Calculated properties

Crystal, Space group, Case, Functional, Remark, Result, experimental value
B19 TiPd, "Pmma, orthorhombic", -, r2SCAN, -, spin moment at the Ti site 0.70 μ_B, -
low-temperature germanium disulfide, "Fdd2, orthorhombic", -, r²SCAN+D3, -, calculated bandgap 2.75 eV, GeS2 (amorphous): optical gap 3.15 eV
Na2ZnSn2S6, Fdd2, -, r²SCAN0, -, calculated minimum direct band gap 3.86 eV, band gap 2.71 eV (orthorhombic)
indium monotelluride (InTe), "Fm-3m, cubic", -, BLYP, "the same as without the splitting, since it is a metal in BLYP", highest Γ phonon frequency (with NAC) 51.6 cm-1, -
tetragonal silver indium sulfide, -, r²SCAN-relaxed geometry, HSE06, -, calculated minimum direct band gap 1.47 eV, band gap 1.87 eV (tetragonal chalcopyrite)
C15 ZrZn2, "Fd-3m, cubic", -, RPBE, -, E_form -0.29 eV atom⁻¹, formation enthalpy -0.512 eV/atom (298 K)
YNiC2, "Amm2, orthorhombic", -, PBE, -, longitudinal wave velocity v_l 6.98 km s⁻¹; transverse sound velocity 4.06 km s⁻¹; Debye temp. 577 K, "YNiC2 (Cm): Debye temperature 620 K (polycrystal, calorimetric, relaxation calorimetry)"
cyanospinel potassium tetracyanocadmate, -, -, vdW-DF-cx, -, E_form -0.06 eV atom⁻¹, -
rock-salt lead telluride, -, -, revTPSS, -, E_form -0.38 eV atom⁻¹, formation enthalpy -70.6 kJ/mol (at 298 K)
m-gallium telluride, -, -, revTPSS, -, average volume per atom 31.9 A^3/atom, volume 29.94 Å³/atom (diffraction)
face-centered cubic rhodium metal, -, -, revPBE, -, lattice parameter a 3.846 angstrom, "a = 3.803 Å (fcc, 298 K)"
gamma′-Ni3Al, Pm-3m, -, BEEF-vdW, -, bulk modulus B_0 173 GPa, bulk modulus 174.3 GPa (γ')
1T-ZrSe2, P-3m1, -, PBE0, -, average volume per atom 28.2 A^3/atom, -
rock-salt barium sulfide, -, -, PBEsol, -, calculated minimum direct band gap 2.13 eV, "smallest direct gap 3.94 eV (NaCl structure, 2 K, at X)"
η-AuSn4, Ccce, -, HSE06, -, average volume per atom 25.4 A^3/atom, AuSn4 (Aea2): volume 24.84 Å³/atom (diffraction)
C15 CaAl2, -, -, revPBE+D3, -, average volume per atom 20.2 A^3/atom, volume 21.49 Å³/atom (diffraction)